Calculated properties

B2 AlRu (Pm-3m), external pressure of 10 GPa | WC (remark: without LO-TO splitting) | top optical phonon 346 cm-1
LiGa2Sn (Fm-3m) | PBEsol (remark: without LO-TO splitting) | top optical phonon 199 cm-1
rock-salt SrO, external pressure of 6 GPa | PBEsol (remark: without LO-TO splitting) | top optical phonon 241 cm-1; vs measured: SrO (Fm-3m) at ambient pressure: highest zone-centre phonon = 224.2 cm⁻¹ (TO mode)
hcp Re (P63/mmc), at 6 GPa | PBEsol (remark: without LO-TO splitting) | top optical phonon 120 cm-1
ordered In0.25Al0.75P (I-42m) | PET-OMAD-S (machine-learned potential) (remark: without LO-TO splitting) | top optical phonon 437 cm-1
tetragonal PdO (P4_2/mmc) | PBE (remark: without LO-TO splitting) | top optical phonon 567 cm-1; vs measured: highest zone-centre phonon = 651 cm⁻¹ (B1g, highest of Raman-active modes only, Raman scattering)
B2 GaNi (Pm-3m) | PET-OMAD-S (machine-learned potential) (remark: without LO-TO splitting) | top optical phonon 209 cm-1
Heusler SnAg2Li (Fm-3m) | PBEsol (remark: without LO-TO splitting) | top optical phonon 288 cm-1